Calculated properties

C6H12Cl2HgN4S3 [P-1]
functional: r2SCAN+D3(BJ)
volume: 11.9 Å³/atom

C6H6N2O2Te [P-1], at 1 GPa
functional: HSE06+D3(BJ)
volume: 10.7 Å³/atom

Mo5 Ta3 [Imm2, orthorhombic]
functional: PBEsol
volume: 16.1 Å³/atom

O3 S1 Sn1 [P2₁/m, monoclinic]
functional: TPSS
volume: 15.9 Å³/atom

BeZn3Se4 [I-42m]
functional: HSE06
volume: 21.4 Å³/atom

laitakarite (Bi₄Se₃), -2% biaxial strain parallel to (101̄0)
functional: CHGNet 0.3.0+D3(BJ) (machine-learned potential)
volume: 30.1 Å³/atom
lab value: unstrained Bi4Se3 (R-3m): volume = 30.08 Å³/atom (diffraction)

Ag1 Br5 Cl1 Cs2 Sn1 [I4mm, tetragonal]
functional: HSE03
volume: 34.4 Å³/atom

Ag2 Ga2 La3 Ni1 Sn1 [Ima2, orthorhombic]
functional: r2SCAN
volume: 23.3 Å³/atom

F6 In1 Sr1 V1 [P312, trigonal]
functional: PBEsol
volume: 18.1 Å³/atom

Ge1 V5 [Cmmm, orthorhombic]
functional: r2SCAN
volume: 13.4 Å³/atom

Nb1 Se4 Ti1 [Cmmm, orthorhombic]
functional: PBEsol
volume: 22.3 Å³/atom

Cd2Hg3ZnTe6 [Cm], at 4 GPa
functional: r2SCAN
volume: 31.6 Å³/atom

Ni2In-type SrF₂ [P6₃/mmc, hexagonal], external pressure of 3 GPa
functional: r2SCAN
volume: 13.5 Å³/atom
lab value: SrF2 (Fm-3m) at ambient pressure: volume = 15.54 Å³/atom (diffraction)

In3Ga4SbAs6 [Cm], -1% biaxial strain in the (001) plane
functional: PBEsol
volume: 25.5 Å³/atom

YGaSiGe [P4/mmm]
functional: HISS+SOC
volume: 18.8 Å³/atom

Mn1 Ni2 P1 [P4/mmm, tetragonal]
functional: r2SCAN
volume: 11.2 Å³/atom

Ag1 Cu4 Sn1 [F4̄3m, cubic]
functional: PBEsol
volume: 13.9 Å³/atom

Y3Tl [Pm-3m], +1.5% biaxial strain in the (111) plane
functional: SevenNet-0 (machine-learned potential)
volume: 29.5 Å³/atom

C₄H₆O₂ [Fdd2, orthorhombic]
functional: PBEsol+D3(BJ)
volume: 8.7 Å³/atom

Fe4CoAl2 [R-3m], at 6 GPa
functional: MACE-MPA-0 (machine-learned potential)
volume: 11.5 Å³/atom

Sr6AgPt [P3]
functional: PET-OMat-S (machine-learned potential)
volume: 45.1 Å³/atom

ordered CdSe₀.₅Te₀.₅ [P4/nmm, tetragonal], -1.5% [100] uniaxial strain
functional: PBEsol
volume: 24.5 Å³/atom

Co2 Si2 V1 [I4/mmm, tetragonal]
functional: HSE06
volume: 11.9 Å³/atom

Al1 As7 Ga2 In4 [C2, monoclinic], +1.6% biaxial strain parallel to (001)
functional: vdW-DF3-opt1
volume: 26.5 Å³/atom

In1 Sn1 Te2 [P4/mmm, tetragonal]
functional: SevenNet-0 (machine-learned potential)
volume: 32.3 Å³/atom

Ba1 Br1 H1 Se1 [P6₃mc, hexagonal]
functional: AM05
volume: 30.7 Å³/atom

Ag2 Cd1 S2 Se2 Si1 [C2, monoclinic], -1.6% biaxial strain parallel to (001)
functional: PET-MAD-S 1.6 (machine-learned potential)
volume: 23.6 Å³/atom

La2 Pt3 Rh1 Sn4 [P4̄m2, tetragonal], external pressure of 4 GPa
functional: r2SCAN
volume: 21.8 Å³/atom

SiO2 [P6222]
functional: MACE-MPA-0+D3(BJ) (machine-learned potential)
volume: 13.8 Å³/atom
lab value: volume = 13.23 Å³/atom (diffraction)

Ag4 Au5 Zn1 [P2/m, monoclinic]
functional: HSE06
volume: 17.3 Å³/atom

B2 Fe2 Pt1 [P4/mbm, tetragonal]
functional: PBEsol
volume: 9.5 Å³/atom

Au2PdSn4 [R-3m]
functional: r2SCAN+SOC
volume: 22.9 Å³/atom